Computed values

HSE06+D3 gives BaCd2As2 (Pnma) a calculated Eg of 0.85 eV. Measurements on BaCd2As2 (P-3m1) find a band gap of 0.73 eV (powder, photoluminescence).

r²SCAN predicts that NbRuB (Pmma) has a reflectivity at 58.4 nm (TDDFT) of 30.9 %, a reflectivity at 30.4 nm (TDDFT) of 3.16 %, an absorption length at 58.4 nm (TDDFT) of 5.9 nm and an absorption length at 30.4 nm (TDDFT) of 7.9 nm.

r2SCANh predicts that YTiTaO6 (Cm) has a volume per atom of 12.8 Å3/atom.

r2SCAN+rVV10 predicts that ordered Mg0.5Cd0.5S (P3m1) has a volumetric mass density of 3.52 g/cm^3, an energy above the convex hull of competing phases of 28 meV/atom and an energy of cohesion of 3.53 eV per atom.